When the (101) facet of tetragonal SrNi2Ge2 in #139 (NM calculation) is calculated with DFT-r2SCAN, the vacuum work function is 4.34 eV.
We ran r2SCAN+rVV10 on orthorhombic CuBeBr3 in #17 and found that its calculated E_gap is 2.18 eV.
When orthorhombic AcRuSn2 in #63 is calculated with DFT-r2SCAN, the heat of formation is -0.51 eV/atom.
When orthorhombic potassium molybdate in #70 is calculated with DFT-PBEsol, the heat of formation is -2.14 eV/atom. When K2MoO4 (C2/m) is measured, the formation enthalpy is -1498 kJ/mol (298.15 K).
When ZnTe (dopant: Li, doping density: 10^15/cm³, growth: 930 °C at anion share 1) is calculated with HSE (33% exact exchange) defect energies in mass action, the log₁₀ of the free-hole density nh in cm⁻³ is 18.01 and the log10 of the number of compensating elementary charges per cm³ is 14.02.
When the (310) facet of monoclinic PdPtIn in #12 is calculated with RPBE, the RPBE-calculated oxygen adsorption energy ΔE_O* is 1.46 eV, the ΔE_OH* (RPBE) is 0.58 eV and the DFT-RPBE adsorption energy of atomic oxygen minus that of OH is 0.88 eV.
When indium ejected from its lattice site in InAs under an applied strain of +0.7% is calculated with PBEsol Born-Oppenheimer dynamics, the atomic displacement threshold energy (Ed) is 7.18 eV.
We ran a fit to the RPA's screening (on r2SCAN's bands) on trigonal Mg2ZnI6 in #162 and found that its screening wave vector is 1.18 Å⁻¹.
When Si: silicon with 2 B added and 4 Si removed, in charge state −1, structure f3adf7 is calculated with DFT-r2SCAN, the energy relative to the initial configuration is -3.93 eV.
When tetragonal LaOsSi in #129 is calculated with DFT-r2SCAN, the heat of formation is -0.71 eV/atom.
When cubic Ba3Ir4Ge4 in #217 is calculated with r2SCAN+rVV10, the crystal density is 10.17 g/cc, the cohesive energy is 5.45 eV/atom and the DOS at the Fermi level is 0.56 per eV per atom.
When trigonal CsLa2H2S2 in #164 is calculated with DFT-r2SCAN, the heat of formation is -1.53 eV/atom.
When Li4Ca3Si2N6 in C2/m is calculated with DFT-r2SCAN, the calculated lowest direct bandgap is 3.22 eV.
When SnSe (dopant: Na, doping density: 10^19.92/cm³, growth: 700 °C at anion share 1) is calculated with VASP (PBEsol with hybrid band edges) (remark: in holes, at the solubility limit), the log₁₀ of the upper limit on doping in cm⁻³ is 20.44.
We ran DFT-r2SCAN on orthorhombic KB4CN3 in #63 and found that its calculated lowest direct bandgap is 2.00 eV.
We ran our DFT code (PBEsol) on MoS2: monolayer MoS2 with 3 Mo removed, structure 3ef066 and found that its energy relative to the initial configuration is 0.58 eV.